SnSi3 (Cmcm) (cell parameters taken from GeSi3) was studied in mTASK, where its calculated Eg equals 0.59 eV.

CdZn2SSe2 (Cm) was studied in DD-r²SCANH, where its calculated minimum direct band gap equals 2.533 eV.

MnO (Cmc21) was studied in DFT (PBEsol), where its average volume per atom equals 12.0 Å3/atom. In the lab, MnO (Fm-3m) shows a volume of 10.98 Å³/atom (diffraction).

cubic Rb2KGaF6 was studied in DFT (PBEsol), where its formation enthalpy equals -2.83 eV/atom.